DFT results

According to r2SCAN, Sr₂LaVO₆ (Cmc2₁, orthorhombic) has a heat of formation of -3.25 eV per atom.
As measured, YAlO3 (P63/mmc) has a volume of 12.34 Å³/atom (diffraction). At the r2SCAN level, YAlO₃ (Imma, orthorhombic) shows a volume of 10.1 Å³/atom.
According to r2SCAN, the (110) surface of Ir₂BeAl (Fm3̄m, cubic) has a workfunction of 5.00 eV.
At the r2SCAN level, YBi₂O₄Cl (P4/mmm, tetragonal) shows a heat of formation of -2.23 eV per atom.
According to PBE, CsNi₄S₄ (Cmmm, orthorhombic) has a calculated band gap of 0.00 eV.
According to r2SCAN+rVV10, the (001) surface of Hf₂GaSb₃ (P4̄m2, tetragonal) has a surface formation energy of 1.06 J/m².
At the r2SCAN+rVV10 level, rock-salt ZrS shows a heat of formation of -1.61 eV per atom.
At the r2SCAN level, hexagonal CuS shows a net magnetic moment μ of 0.00 μB per atom.
At the DFT code (PBEsol) level, SiO2: α-quartz with 1 N, 2 Na and 2 H added, and 1 O removed, in charge state +1, structure 3708ce shows a total energy change from the initial state of 0.18 eV.
At the r2SCAN+rVV10 level, BiScO4 (P2/c) shows a signed distance to the hull of all other phases (positive above) of 18 meV/atom.
Measurements on KCl (Fm-3m) find an electronic permittivity of 2.2 (298 K). According to r2SCAN, B2 KCl (Pm-3m) has an electronic contribution to the dielectric constant from r2SCAN of 2.53.
According to HSE06, ZrPdGe (Pnma, orthorhombic) has a calculated band gap of 0.00 eV.
At the r2SCAN+rVV10 level, Y₃Te₄F (C2/m, monoclinic) shows a mass per unit volume of 4.91 g/cm^3 and a cohesive energy (E_coh) of 5.06 eV per atom.
At the HSE06 level, CsCu₂NbTe₄ (Ama2, orthorhombic) shows a calculated band gap of 1.66 eV.
At the vdW-DF3-opt2 level, KAs₄O₆Cl (Fmm2, orthorhombic) shows a net magnetic moment μ of 0.00 μB per atom.
According to our DFT code (r2SCAN), GaSb, doped with 10^18.4 cm⁻³ Be, grown at 450 °C with anion share 0.55 has a log₁₀(p/cm⁻³) of 18.41, an acceptor ionisation energy of 0.00997 eV and a dopant supersaturation of -0.529 eV.
At the VASP (PBEsol) level, Ge, doped with 10^20.2 cm⁻³ Ga, grown at 875 °C shows a log₁₀(p/cm⁻³) of 20.20 and a dopant supersaturation of -0.611 eV.
According to HSE06, ZnGa2HfN4 (P3m1) has a calculated direct gap E_g^dir of 3.25 eV, a mass per unit volume of 7.76 g/cm^3 and a signed distance to the hull of all other phases (positive above) of 12 meV/atom.
At the r2SCAN level, Na₃ErCl₆ (P3̄c1, trigonal) shows a heat of formation of -2.31 eV per atom.
According to PBE, Ba2Lu4Rh11 (P-3m1) has a net magnetic moment μ of 0.00 μB per atom.
At the r2SCAN+rVV10 level, Na3MgSbSe (P4/nmm) shows a net magnetic moment μ of 0.00 μB per atom.
According to r2SCAN, BaRh₄Ge₄ (I4/m, tetragonal) has a volume of 18.9 Å³/atom.
According to r2SCAN+rVV10, AuSbTe (C2/c, monoclinic) has a lowest formation energy of an A_B + B_A antisite defect pair of 0.48 eV.
In experiments on HgIn2S4 (Fd-3m), the smallest direct gap is 1.75 eV (optical reflection). At the HSE06 level, HgIn₂S₄ (P2₁/m, monoclinic) shows a calculated direct gap E_g^dir of 1.49 eV.
According to r2SCAN, T2-MgAl₂C₂ has a net magnetic moment μ of 0.00 μB per atom.
At the r2SCAN+U level, a neutral O vacancy in BaSrFe2O6 (P4/mmm) shows a change in total cell magnetization due to one vacancy of 1.75 μB.
At the r2SCAN level, ZrVAs (I4/mmm, tetragonal) (species: As) shows a ΔE for As(s) release of 2.72 eV per As atom and a mass of arsenic liberated in step 1 relative to initial sample mass of 14.8 %.
At the r2SCAN level, CaAl₄O₇ (C2/c, monoclinic) shows a net magnetic moment μ of 0.00 μB per atom.
According to r2SCAN with broken-symmetry determinants, 3C-SiC:ClV⁺ (3.32% C-13, 0.5% Si-29) with strain (%) = (0, 0, +1) has a singlet energy relative to the triplet of 0.18 eV.
At the PET-MAD, on a structure that it relaxed and DFT didn't level, the (010) surface of LiRuGe (Cmcm, orthorhombic) shows an adsorption energy of atomic hydrogen with the structure optimized and evaluated by a machine-learning potential of -0.03 eV.
According to HSE06, Th₃O₄Se₂ (I4/mmm, tetragonal) has a calculated band gap of 2.03 eV.
According to r2SCAN+rVV10, YSnI (R-3m) has a net magnetic moment μ of 0.00 μB per atom.